crystal, space group, case, method, remark, result, observed
scandium tantalum boride ScTaB4, Immm, -, SevenNet-l3i5 (machine-learned potential), -, bulk modulus B0 237 GPa, -
titanium tantalum silicide Ti2TaSi3, Pmmm, -, r2SCAN-L, -, heat of formation -0.29 eV/atom, -
Al4Sb3As, R-3m, at 1.5 GPa, GGA-PBEsol, -, calculated E_gap 0.00 eV, -
CsGeIO6, P312, -, r²SCAN, -, heat of formation -1.18 eV/atom, -
Ca3Cl3P, Pm, using the Cd3PCl3 cell parameters, r²SCAN, -, static relative permittivity 6.6, -
Cd3Pb2STe4, R3m, -, r2SCAN+rVV10, -, heat of formation -0.39 eV/atom, -
cesium iron fluoride CsFeF6, R-3m, -, r²SCAN, -, orientationally averaged effective hole mass (harmonic average) 5.343 m0, -
sodium lead sulfide Na2Pb2S3, C2/m, [001] axis strained uniaxially by -0.75%, PET-OMAD-S (machine-learned potential), -, E_strained − E_unstrained 0.163 meV per atom; uniaxial stress σ (positive in tension) -0.273 GPa, -
AlBPSb, P3m1, -, PBEsol+SOC, -, heat of formation -0.05 eV/atom, -
VRh, Pmma, on the lattice of CrRh, r²SCAN, without LO-TO splitting, highest-frequency Γ mode without LO–TO splitting 303 cm^-1, -
rubidium scandium bromide RbSc2Br7, Cmmm, -, r2SCAN+D3(BJ)-ATM, -, electron effective mass 1.14 m0, -
LaCuOS, P4/nmm, -, r²SCAN, -, bulk modulus B0 90 GPa, -
intermetallic V3Mo, Fm-3m, -, r²SCAN, -, longitudinal wave velocity of the polycrystalline aggregate 5.851 km s⁻¹; transverse elastic wave velocity in the polycrystal 2.056 km s⁻¹; θD from elastic constants 289.7 K, -
PtCd3, Pmmm, -, HSE, -, calculated E_gap 0.00 eV, -
gold silicide Au7Si, Fm-3m, -, WC, -, atomic volume 17.2 Å3/atom, -
FeRu3Al8, Immm, -, r²SCAN, -, longitudinal wave velocity of the polycrystalline aggregate 7.772 km s⁻¹; transverse elastic wave velocity in the polycrystal 4.752 km s⁻¹; θD from elastic constants 657.2 K, -
BaAl2Zn2, I4/mmm, -, r²SCAN, -, C33 79.79 GPa; C44 51.34 GPa; Drude plasma energy ħω_p averaged over directions 5.431 eV; free-carrier plasma energy in the ab plane 5.840 eV; c-axis unscreened plasma energy 4.503 eV; directionally averaged resistivity–mean free path product 13.73 10⁻¹⁶ Ω m², -
Ge2Si2VW, Amm2, -, r²SCAN, -, room-temperature resistivity 16.6 μΩ-cm, -
S2Se2SnV, P-3m1, under biaxial strain of -2% in the (0001) plane, DFT-LDA, -, magnetic moment per atom 0.14 Bohr magnetons per atom, -
intermetallic LaPd4Zn2, I4/mmm, -, GGA-PBEsol, -, lowest ω_opt(Γ) (< 0 if imaginary) 63.93 cm^-1; basal-plane resistivity due to electron-phonon scattering at 300 K 12.06 μΩ-cm; ρph(300 K) along c 18.32 μΩ-cm; EPC constant λ 0.293; conduction-electron mean free path at 300 K 10.75 nm, -
chalcopyrite CuInSe2, I-42d, "uniaxial [110] strain of +1.6%, laterally clamped", r2SCAN0, -, calculated E_gap 1.56 eV, "unstrained CuInSe2 (chalcopyrite, I-42d): band gap = 1.01 eV (quoted experimental gap-composition relation)"
K3ORb3S2, Fmm2, -, GGA-PBEsol, -, electron effective mass 0.32 m0, -
barium strontium sulfide Ba2SrS3, Immm, -, GGA-PBEsol, without LO-TO splitting, highest-frequency Γ mode without LO–TO splitting 213 cm^-1, -
InGaAl2P4, Cm, "-4.5% biaxial strain in the (001) plane, other dimensions held", DFT-LDA, -, calculated minimum direct band gap 1.540 eV, -
OSrTeZn, P6_3mc, -, GGA-PBEsol, -, bulk modulus B0 51 GPa, -
ordered In0.2Al0.8P, Imm2, sheared by +4.5% between the [100] and [001] axes, MACE-MPA-0 (machine-learned potential), -, E_strained − E_unstrained 7.857 meV per atom; shear stress 2.559 GPa, -
Cu2MgSiS4, I-42m, -, PET-OMAD-S (machine-learned potential), without LO-TO splitting, highest-frequency Γ mode without LO–TO splitting 501 cm^-1, -
platinum zinc antimonide Pt3Zn2Sb, P-3m1, -, r²SCAN, -, calculated E_gap 0.00 eV, -
SbTe5, P2/m, under biaxial strain of +3% in the (001) plane, r²SCAN, without LO-TO splitting, highest-frequency Γ mode without LO–TO splitting 144 cm^-1, -
AlB2-type B2Ti, P6/mmm, [11-20] axis strained uniaxially by -2.25%, DFT-LDA, without LO-TO splitting, highest-frequency Γ mode without LO–TO splitting 977 cm^-1, -
hafnium ruthenium nitride Hf2RuN3, Immm, -, HSE, -, bulk modulus B0 286 GPa, -
potassium gold chloride KAuCl2, R-3m, -, mTASK, -, electron effective mass 1.31 m0, -